{"compound": "CdHg4SeS4", "space_group": "P1", "method": "PET-OMAD-S (machine-learned potential)", "volume [A^3/atom]": 25.9}
{"compound": "ZrVMoGa4", "space_group": "I-4m2", "method": "r2SCAN-L", "volume [A^3/atom]": 15.8}
{"compound": "Cd5SSe4", "space_group": "I4/m", "method": "PBEsol", "volume [A^3/atom]": 21.7}
{"compound": "dolerophanite (Cu2SO5)", "method": "PBEsol", "volume [A^3/atom]": 11.9, "lab value": "volume = 11.94 Å³/atom (diffraction)"}